{"compound": "Mo3Fe3Sn2", "space_group": "Amm2", "system": "-2.4% uniaxial strain along [001]", "method": "GGA-PBEsol", "magnetic moment [μB per atom]": 0.9}
{"compound": "In₂Hf₂O₇", "space_group": "C2/m", "method": "GGA-PBE", "remark": "without LO-TO splitting", "top zone-centre optical mode [cm^-1]": 888}
{"compound": "CuInSSe", "space_group": "R3m", "system": "+1% uniaxial strain along [11-20]", "method": "GGA-PBE", "strain energy [meV per atom]": 0.388, "tension-positive uniaxial stress [GPa]": 0.647}
{"compound": "Hf4AlN3", "space_group": "P63/mmc", "system": "+0.5% biaxial strain in the (0001) plane", "method": "GGA-PBEsol", "mean density of states in a window of roughly ±0.4 eV centred on E_F [states/eV per atom]": 0.223, "strain energy [meV per atom]": 0.784, "avg. in-plane stress (+ = tension) [GPa]": 1.958}
{"compound": "LaIr₃", "space_group": "R3̄m", "system": "at 12 GPa", "method": "r²SCAN", "mean density of states in a window of roughly ±0.4 eV centred on E_F [states/eV per atom]": 0.808}
{"compound": "Ga₂NP", "space_group": "Pm", "system": "+1% biaxial strain in the (100) plane", "method": "MACE-MPA-0+D3(BJ) (machine-learned potential)", "strain energy [meV per atom]": 1.401, "avg. in-plane stress (+ = tension) [GPa]": 1.460}
{"compound": "MoSnSi", "space_group": "P3212", "method": "LDA", "remark": "doubtful: the gap is so narrow that the bands may be crossed or inverted", "calculated smallest direct gap [eV]": 0.330}
{"compound": "gray As", "space_group": "R-3m", "system": "at 2 GPa, started as R-3m", "method": "optB88-vdW", "enthalpy relative to the Cmce phase [meV per atom]": -35.22}
{"compound": "Pb₃HfZr₂O₉", "space_group": "P3m1", "method": "GGA-PBEsol", "Debye characteristic temperature from elastic data [K]": 355.7}
{"compound": "ThCr2Si2-type LaCo2P2", "space_group": "I4/mmm", "system": "spins alternating (100) planes", "method": "GGA-PBEsol", "mean density of states in a window of roughly ±0.4 eV centred on E_F [states/eV per atom]": 0.799, "largest local spin magnetic moment μ_spin [μB]": 0.000, "ΔE vs. the FM-initialized calculation [meV per Co atom]": 3.03, "expt.": "LaCo2P2 (tetragonal, I4/mmm): ordered moment = 0.4 μB (for Co)"}
{"compound": "GaAl7N8", "space_group": "P4/mmm", "method": "GGA-PBEsol", "remark": "doubtful", "orientationally averaged effective hole mass (harmonic average) [mₑ]": 0.595}
{"compound": "LaYSc₂O₆", "space_group": "P3̄m1", "system": "+0.75% biaxial strain in the (0001) plane", "method": "LDA", "mean atomic volume [A^3/atom]": 14}
{"compound": "CaLa₂HfZn₄", "space_group": "R3̄m", "method": "GGA-PBE", "mean density of states in a window of roughly ±0.2 eV centred on E_F [states/eV per atom]": 0.969}
{"compound": "Al₄TeSeS₂", "system": "atomically thin sheet", "method": "LDA", "remark": "doubtful", "IP [eV]": 5.6}
{"compound": "Cs2MoNaF6", "space_group": "Fm-3m", "system": "-1.2% biaxial strain in the (111) plane", "method": "PET-OMat-S (machine-learned potential)", "strain energy [meV per atom]": 1.122, "avg. in-plane stress (+ = tension) [GPa]": -0.830}
{"compound": "Ga₆AlP₂As₅", "space_group": "R3m", "system": "+1% uniaxial strain along [0001]", "method": "GFN1-xTB (tight binding)", "strain energy [meV per atom]": 0.728, "tension-positive uniaxial stress [GPa]": 1.002}